Task: estimate the r2SCAN+U ΔSCF, scaled to measurement result for Tl₂LaCl₅ in Pnma.
Answer: E_abs(Ce³⁺, lowest 4f→5d) 3.75 eV and 5d-to-4f radiative transition energy of trivalent cerium 3.60 eV

Task: estimate the r2SCAN+U ΔSCF, scaled to measurement result for BaGdCl5 in C2/c.
Answer: E_abs(Ce³⁺, lowest 4f→5d) 3.56 eV and 5d-to-4f radiative transition energy of trivalent cerium 3.42 eV

Task: estimate the PBEsol ΔSCF, scaled to measurement result for Gd₃AlO₆ in Cmc2₁.
Answer: E_abs(Ce³⁺, lowest 4f→5d) 3.08 eV and 5d-to-4f radiative transition energy of trivalent cerium 2.57 eV

Q: What does r2SCAN+U ΔSCF, scaled to measurement give for Ba₂Ca(BO₃)₂ in C2/m?
A: The E_abs(Ce³⁺, lowest 4f→5d) is 3.06 eV and the 5d-to-4f radiative transition energy of trivalent cerium is 2.55 eV.